1. tetragonal Zr2VPt (P4/mmm), neutral missing Pt atom (Va(Pt)), 32-atom supercell: r²SCAN+rVV10 density of states within about 0.4 eV of the Fermi energy 0.735 states/eV per atom, spin polarization around the Fermi energy -39.21 %, net μ_spin per cell 13.26 μB, largest on-site spin moment 2.011 μB
2. rhombohedral Cd5SSe3Te (R3m), (11-20) surface plane, d_slab = 6.5 Å: HSE06 E_surf 0.3 J m⁻²
3. VCl3 (C2/m), sheet, 1 layer: HSE06+D3(BJ) (remark: doubtful) calculated energy gap 2.6 eV [observed: VCl3 (R-3): band gap 2.08 eV (film, 1 layer, 4.3 K, scanning tunnelling spectroscopy)]
4. tetragonal Mg5Cd3S8 (P-4), neutral Cd on the Mg site (Cd(Mg)) (site 4 of 4), vs. pure elements, 32 atoms/cell: SCAN (remark: doubtful: it includes the strain energy of another functional's geometry) ΔEf 1.8 eV